Computed values

Compound, Space group, Case, Method, Computed smallest direct gap [eV], lab value
2H-PbI2, -, (0001)-plane biaxial strain: -2.25%, PBE0, 3.532, unstrained PbI2 (P-3m1): band gap 2.3 eV
wurtzite BAs, -, -, HSE06@PBE, 2.855, "BAs (zinc blende, F-43m): smallest direct gap 4.12 eV (300 K, spectroscopic ellipsometry)"
CaIn2ZrO6, R32, -, HSE06@PBE, 4.362, -
KRbAu2O4, Amm2, -, PBEsol, 1.828, -
Sc2GaAl2P5, Imm2, -, PBE, 1.162, -
AsCl3, -, sheet, HSE06, 4.102, -
NaInO2, R-3m, at 10 GPa, HSE06@PBE, 3.854, "NaInO2 (rhombohedral delafossite, R-3m) at ambient pressure: band gap 3.9 eV (powder, diffuse reflectance spectroscopy)"
CdF2, P42/mnm, +2.4% biaxial (001) strain at constant perpendicular cell length, PBEsol, 2.796, unstrained CdF2 (Fm-3m): smallest direct gap 8.7 eV
Zn5HgTe6, P3m1, -, HSE06@PBE, 1.522, -
KSbSe2, P2/c, under uniaxial strain of +1.5% in the [001] direction, HSE06@PBE, 1.893, -
SiC, R-3m, -, GFN1-xTB (tight binding), 1.802, "SiC (3C, F-43m): smallest direct gap 6.0 eV (298 K)"
Cs3Sb, Fm-3m, at 2 GPa, B3LYP, 2.295, "Cs3Sb (alloy, Fd-3m) at ambient pressure: band gap 1.6 eV (300 K)"
InAlPAs, Pmm2, (001)-plane biaxial strain: +3%, PBEsol, 0.747, -
cubic AlP, -, -, B3PW91, 4.453, "smallest direct gap 3.63 eV (zincblende, at zone centre, extrapolated to 0 K)"
Ga4TeSeS2, P3m1, (0001)-plane biaxial strain: -0.8%, HSE06@PBE, 1.042, -
TlTaO4, Cmc21, -, HSE06@PBE, 2.137, -
Ba3Ti2SnO9, P4/mmm, at 12 GPa, PBEsol, 1.959, -
Ga3Al3Sb3Bi2As, Cm, at 4.5 GPa, HSE06, 1.240, -
Zn2SeTe, R3m, "-3% biaxial strain in the (0001) plane, other dimensions held", HSE06@PBE, 1.346, "unstrained ZnSe0.5Te0.5 (alloy, F-43m): band gap 2.3 eV"
BaSrTi2O6, Cm, (001)-plane biaxial strain: -2%, HSE06, 3.969, "BaSrTi2O6 (alloy, Pm-3m): smallest direct gap 3.96 eV (film, optical transmittance)"
GaScB2N4, Cm, -, LDA, 2.019, -
W2MoO9, P-3m1, under uniaxial strain of +1.5% in the [0001] direction, HSE06@PBE, 2.143, -
BiGaO3, R-3c, -, HSE06@PBE, 3.711, -
Cd2BiTaO6, R-3, "-3% biaxial strain in the (0001) plane, other dimensions held", HSE06@PBE, 3.092, -